(210)-oriented ordered HgTe0.75S0.25 surface (P-43m, No. 215) by r²SCAN => E_surf 0.2 J/m^2
B2ReTi2 (P4/mbm, No. 127) by r²SCAN => calculated density 9.06 g/cc, E_compound − E_competing phases -45 meV atom⁻¹, E_coh per atom 6.76 eV per atom, DOS at EF 0.21 per eV per atom
CoFe2Mn (I4/mmm, No. 139) by r²SCAN => bulk elastic modulus 151 GPa
Ag2HgS2SnTe2 (C2, No. 5) by r²SCAN => calculated density 6.15 g/cc, E_compound − E_competing phases 41 meV atom⁻¹, E_coh per atom 2.71 eV per atom
Nd2MnPdO6 (P21/c) by r2SCAN+U (remark: 4f moments left out) => maximum on-site magnetic moment 3.76 Bohr magnetons, volume magnetization μ0M 0.00 T, energy of the lowest non-ferromagnetic order relative to the ferromagnetic state -53 meV per magnetic atom
murdochite-type MnNi6O8 by r2SCAN+U => MFP above which phonons contribute half of κL at 300 K from the Boltzmann transport equation with r²SCAN+U 121.8 nm, Γ_4ph/Γ_total of heat-carrying phonons at 300 K (r2SCAN+U, BTE) 4.6 %, increase in κL for isotopically pure versus natural material at 300 K in r2SCAN+U 1.8 %
Hf2InP (P63/mmc, No. 194) by Ziman's formula (on r2SCAN's electron-phonon coupling, with PBEsol's spin-orbit correction) => temperature coefficient of the phonon-limited resistivity at 300 K (r2SCAN, with any spin-orbit correction) 0.351 % per K
Sc2InS (R-3m) by linear response in r2SCAN => EPC constant λ 0.32
Be2NiRh (Fm-3m, No. 225) by r²SCAN => bulk elastic modulus 213 GPa
Cu2O(SO4) (C2/m) by r²SCAN => formation energy per atom -1.1 eV per atom; vs experimental value: formation enthalpy = -917 kJ/mol (powder, 298.15 K, HCl solution calorimetry)
(100)-oriented gamma-N3Nb4 surface (I4/mmm, No. 139) by PBEsol => E_surf 1.9 J/m^2
MnGe2Se4 (Pnma) by r²SCAN => shear modulus 14 GPa, elastic modulus 37 GPa
(100)-oriented AgF5Ni surface (C2/c, No. 15) by r2SCAN+U => E_surf 0.4 J/m^2
AlCuTb (P-62m, No. 189) by r²SCAN (remark: 4f moments left out) => magnetic moment per atom 0.0 μB per atom; vs experimental value: saturation moment per atom = 2.47 μB (Fe2P type, printed per rare-earth atom)
CuGaMn (P63/mmc, No. 194) by r2SCAN+rVV10 => calculated density 7.68 g/cc, E_compound − E_competing phases 1 meV atom⁻¹, E_coh per atom 3.74 eV per atom, DOS at EF 0.28 per eV per atom
AgAl3As2Te2 (P-4m2, No. 115) by full matrix elements in PBEsol, on HSE06's bands (remark: not converged) => μh from full matrix elements 42 cm²/(V s)